Task: estimate the DFT (PBEsol) result for rhombohedral ordered Cd$_{0.2}$Zn$_{0.8}$Se$_{0.8}$Te$_{0.2}$ in R3m ((0001) biaxial strain, ε$_∥$ = +2%, ε$_⊥$ = 0).
Answer: energy relative to the unstrained cell 7.071 meV/atom and mean in-plane stress, positive in tension 2.394 GPa

Task: estimate the r2SCAN meta-GGA result for monoclinic Pb$_2$CPNIBr in Pm.
Answer: formation energy -0.36 eV per atom

Task: estimate the DFT (PBEsol) result for tetragonal ordered Ga$_{0.25}$Sc$_{0.25}$Al$_{0.5}$N in I$\bar{4}$m2.
Answer: formation energy -1.17 eV per atom

Task: estimate the HSE06+D3(BJ) result for C12H6Se6 in C2/c (at 2 GPa) (remark: doubtful: the cell isn't fully relaxed).
Answer: volume 13.0 Å³ per atom
When C12H6Se6 (C2/c) at ambient pressure is measured, the volume is 16.01 Å³/atom (295 K, diffraction).

Task: estimate the LMBJ result for monoclinic HfBaSb$_2$O$_8$ in C2/m (-1.5% isotropic strain within the (001) plane).
Answer: calculated band gap 5.01 eV

Q: What does PET-OMat-S (machine-learned potential) give for trigonal Ni$_5$Rh$_4$Ru in P3m1 (+2.25% isotropic strain within the (0001) plane)?
A: The energy relative to the unstrained cell is 14.92 meV/atom and the mean in-plane stress, positive in tension is 7.925 GPa.

Q: What does r2SCAN meta-GGA give for tetragonal GaRh$_4$Mg$_3$ in P4/mmm?
A: The bulk modulus is 144 GPa.

Task: estimate the MACE-MPA-0 (machine-learned potential) result for trigonal Ti$_2$ScSrBa$_2$O$_9$ in P$\bar{3}$m1.
Answer: lowest optical phonon at the zone centre (negative if imaginary) 27.73 cm⁻¹

Q: What does TASK give for In2CS in I-42d?
A: The onset of strong absorption (10 per μm) is 3.062 eV, the reflectance at 589 nm is 22.66 %, the refractive index at 589 nm is 2.801, the extinction coefficient at 589 nm is 0.197, the refractive index at 193 nm is 2.273 and the extinction coefficient at 193 nm is 2.091.

Task: estimate the HSE06 hybrid DFT result for tetragonal ZrPb$_2$O$_2$Se$_2$ in I4/mmm (+2% strain applied along the [110] axis).
Answer: calculated smallest direct gap 2.191 eV, hole mass (harmonic mean over directions) 0.263 m_e, energy relative to the unstrained cell 5.332 meV/atom and uniaxial stress, positive in tension 4.126 GPa

Task: estimate the r2SCAN meta-GGA result for HfPdAu in I4mm (on the lattice of HfPdCu).
Answer: bulk modulus 276 GPa

Q: What does MS1 give for tetragonal Ir$_3$MoHf$_4$ in I4/mmm?
A: The formation energy is -0.83 eV per atom.

Q: What does BEEF-vdW give for orthorhombic ordered Mg$_{0.25}$Cd$_{0.75}$S$_{0.75}$Se$_{0.25}$ in Pmmm?
A: The volume is 21.3 Å³ per atom.

Q: What does DFT-LDA give for cubic Ni$_2$GeSe$_4$ in Fd$\bar{3}$m (remark: without LO-TO splitting)?
A: The highest zone-center phonon is 258 cm⁻¹.

Task: estimate the SevenNet-0 (machine-learned potential) result for tetragonal TlAu$_4$Ca$_5$ in P4/mmm.
Answer: bulk modulus 45 GPa

Task: estimate the DFT (PBEsol) result for orthorhombic AlCoRh in Fmmm.
Answer: volume 13.9 Å³ per atom